Crystal; Symmetry; Case; Method; Remark; Result; experiment
Si7C3Ge4; R3m; -; r2SCAN; -; DOS within ~0.4 eV of EF 0.106 states/eV per atom; -
ordered AlAs0.5Sb0.5; P4/mmm; at 1 GPa; LDA; -; atomic volume 20 Å^3/atom; -
alpha-HgI2; -; +1.2% biaxial strain in the (001) plane; PBE+D3(BJ); -; atomic volume 40 Å^3/atom; unstrained HgI2 (P42/nmc): volume 39.46 Å³/atom (diffraction)
AuCuSn2; P-3m1; -; revPBE+D3(BJ); without LO-TO splitting; highest optical phonon frequency at Γ 236 1/cm; -
ordered Sn0.25Si0.75C; P-43m; -1.2% uniaxial strain along [111]; MACE-MPA-0 (machine-learned potential); -; "strain energy Es 1.849 meV atom⁻¹; uniaxial stress (tension positive) -4.189 GPa"; -
Pb3S2Se; P-3m1; -; PET-OMAD-S (machine-learned potential); -; ΔEf -0.5 eV per atom; -
hexagonal WSi2; -; +2.4% biaxial strain in the (0001) plane, other dimensions held; SevenNet-l3i5 (machine-learned potential); without LO-TO splitting; highest optical phonon frequency at Γ 337 1/cm; WSi2 (I4/mmm): highest zone-centre phonon 450 cm⁻¹ (film, Raman scattering)
ordered In0.5Al0.5Sb; Cm; +2% uniaxial strain along [010]; MACE-MPA-0 (machine-learned potential); -; "strain energy Es 1.205 meV atom⁻¹; uniaxial stress (tension positive) 0.733 GPa"; -
InAuGd; P-62m; -; WC; -; largest on-site spin moment 6.960 μ_B; -
WO3; P4/nmm; +4.5% shear strain between [001] and [110]; PBE; -; "average nearest-neighbor distance 1.841 Å; longest W bond length in the first coordination shell 1.916 Å"; -
ZrCS; C2/m; +2% biaxial strain in the (001) plane, other dimensions held; AM05; -; DOS within ~0.2 eV of EF 0.223 states/eV per atom; -
ordered Mg0.5Zn0.5O; P4/mmm; -; LDA; -; calculated minimum direct energy gap 2.851 eV; Mg0.5Zn0.5O (alloy, P63mc): band gap 4.5 eV (film)
hexagonal close-packed Rh; -; -; TPSS; -; "DOS within ~0.2 eV of EF 1.671 states/eV per atom; mean carrier speed at the Fermi energy 4.034 10⁵ m/s"; -
NbVO4; Cmmm; -; PET-OMat-S (machine-learned potential); -; atomic volume 12 Å^3/atom; -
AlKF4; I-4m2; on the lattice of KGaF4; LDA; -; calculated minimum direct energy gap 6.252 eV; -
t-Se; -; -; optB88-vdW; -; calculated band gap Eg 0.5 eV; band gap 1.74 eV (hexagonal, 300 K, direct)
VN; P63/mmc; -; PBE; -; "crystallographic density Dx 6.203 g cm⁻³; average nearest-neighbor distance 2.069 Å; length of lattice vector a 2.752 Å; cell length c 5.301 Å; min. NN distance for V 2.069 Å"; VN (Fm-3m): density 6.13 g/cm³ (298 K)
Pb2TiSnO6; P4mm; +3.6% biaxial strain in the (110) plane; PBEsol; -; calculated minimum direct energy gap 2.114 eV; -
Al5Nb; R-3c; -; PET-OMat-S (machine-learned potential); -; wavenumber of the lowest-lying optical phonon at the Brillouin zone centre (negative if imaginary) 144.1 1/cm; -
BiSbTe2; P3m1; -2.4% biaxial strain in the (0001) plane; PBE+D3; -; atomic volume 33 Å^3/atom; -
Al3PAs2; P3m1; at 3 GPa; r²SCAN+D3(BJ); -; atomic volume 21 Å^3/atom; -
Li2SnTeO6; R3; -; PBE; -; "crystallographic density Dx 5.497 g cm⁻³; average nearest-neighbor distance 1.972 Å; length of lattice vector a 5.198 Å; cell length c 13.79 Å; average Sn-site bond length (6 nearest neighbors) 2.095 Å"; -
Na2PF; P3; +1.5% uniaxial strain along [0001]; AM05; -; DOS within ~0.4 eV of EF 0.388 states/eV per atom; -
AuRbSe; Cmcm; +2.4% biaxial strain in the (100) plane; r2SCAN; -; hole conductivity effective mass (directional harmonic mean) 0.820 m_e; -